crystal  space group  functional  result  expt.
CuMnGaS3  Cm  r2SCAN  m_h* (∥ b) 0.48 m_0; hole effective mass m_h* at 3° from [001] 3.4 m_0; effective mass of holes at 3° to the bc-plane normal 35 m_0  -
trigonal Y₂SiI₂  P3̄m1, no. 164  r2SCAN+rVV10  formation energy per atom -1.35 eV atom⁻¹  -
Ag2AuGeTe4  I-42m  r2SCAN+rVV10  small-sphere absorption in water over the 400–700 nm range 13 μm²/μm³; small-sphere absorption in water over the 700–1350 nm range 11 μm²/μm³  -
monoclinic GaC₄N₂H₄Cl₃  C2/c, no. 15  r2SCAN+rVV10  Ga 4s PDOS per atom integrated over occupied states 0.8; barycentre of the filled part of the Ga 4s band referenced to the valence band edge E_v -6.99 eV; Ga 4p PDOS per atom integrated over occupied states 1.0; barycentre of the filled part of the Ga 4p band referenced to the valence band edge E_v -2.52 eV; C 2p PDOS per atom integrated over occupied states 2.7; barycentre of the filled part of the C 2p band referenced to the valence band edge E_v -4.82 eV  -
Sc7As2Te2  Imm2  r2SCAN  electric field gradient V_zz at As -7.26 ×10²¹ V/m²; As quadrupolar asymmetry parameter η_Q 0.60; magnitude of the As quadrupole coupling constant 54.6 MHz; max. NQR freq. (As) 28.9 MHz  -
tetragonal K₅O₂Cl  I4/mcm, no. 140  HSE06  calculated band gap 2.28 eV  -
monoclinic Nb₂SiTe₄  P2/m, no. 10  r2SCAN+rVV10  calculated band gap 0.00 eV  Nb2SiTe4 (monoclinic layered, P21/c): band gap = 0.39 eV (77 K, scanning tunnelling spectroscopy)
rhombohedral Rb₂LiNp₃O₁₂  R3̄m, no. 166  r2SCAN  electron effective mass m_n* (density of states) 22 m_0; effective density of states for electrons at T = 300 K 2.6e+21 cm⁻³; energy separation to the next conduction band 0.00 eV; hole mass 4.2 m_0; hole DOS effective mass 4.3 m_0; N_V (300 K) 2.2e+20 cm⁻³  -
monoclinic Ba₃RhAg  P2₁/m, no. 11  r2SCAN  mean net atomic charge of Ba from Bader analysis 0.98 e; mean net atomic charge of Rh from Bader analysis -1.66 e; mean net atomic charge of Ag from Bader analysis -1.29 e  -
monoclinic Tl₂MnBr₂Cl₂  C2/m, no. 12  r2SCAN+U+rVV10  Tl 6s PDOS per atom integrated over occupied states 1.9; barycentre of the filled part of the Tl 6s band referenced to the valence band edge E_v -3.56 eV; Tl 6p PDOS per atom integrated over occupied states 0.8; Mn 3d PDOS per atom integrated over occupied states 5.2; barycentre of the filled part of the Mn 3d band referenced to the valence band edge E_v -3.21 eV; Br 4p PDOS per atom integrated over occupied states 5.5  -
gamma-NH₄I  -  r2SCAN+rVV10 shifted to the HSE06 gap  direct absorption onset at α = 1 μm⁻¹ 4.90 eV; calculated blueshift of the absorption onset from the bandgap 0.20 eV; direct absorption onset at α = 10 μm⁻¹ 5.57 eV; direct absorption coefficient at 589 nm 0.00 per μm; limiting efficiency of a 0.5-micrometre-thick solar cell based on the direct absorption spectrum 0.0 %  -
full-Heusler Co₂VGa  -  r2SCAN  Co 3d PDOS per atom integrated over occupied states 7.9; Co 3d-band center vs. E_F (occupied states) -2.26 eV; V 3d PDOS per atom integrated over occupied states 3.9; V 3d-band center vs. E_F (occupied states) -2.46 eV; Ga 4s PDOS per atom integrated over occupied states 1.2; Ga 4s-band center vs. E_F (occupied states) -7.93 eV  -
orthorhombic S  Fddd, no. 70  r2SCAN+rVV10 shifted to the HSE06 gap  n_∞ 2.02; high-frequency dielectric constant 4.09; index of refraction n for 589 nm light 2.13; birefringence Δn at long wavelengths 0.345; refractive-index anisotropy at 589 nm 0.460; direct absorption onset at α = 1 μm⁻¹ 3.05 eV  S (sulphur, Fddd): size of the birefringence = 0.287 (at 589 nm, gamma minus alpha); S (α, orthorhombic, Fddd): refractive index = 2.0377 (at 589 nm, orthorhombic)
C16H17ClN4OS  P-1  r2SCAN+rVV10  electric field gradient V_zz at O -12.4 ×10²¹ V/m²; O quadrupolar asymmetry parameter η_Q 0.78; magnitude of the O quadrupole coupling constant 7.70 MHz; max. NQR freq. (O) 2.11 MHz; electric field gradient V_zz at S 19.1 ×10²¹ V/m²; S quadrupolar asymmetry parameter η_Q 0.85  -
cubic Cs₂NaAlH₆  Fm3̄m, no. 225  r2SCAN  electron effective mass m_n* (density of states) 0.40 m_0; effective density of states for electrons at T = 300 K 6.3e+18 cm⁻³; energy separation to the next conduction band 3.45 eV; hole mass 1.6 m_0; hole DOS effective mass 3.0 m_0; N_V (300 K) 1.3e+20 cm⁻³  -
tetragonal Zr₅Au₄In  P4/mmm, no. 123  r2SCAN  Zr–Au nearest-neighbor distance 2.98 angstrom; nearest-neighbour spacing d(In–In) 3.12 angstrom  -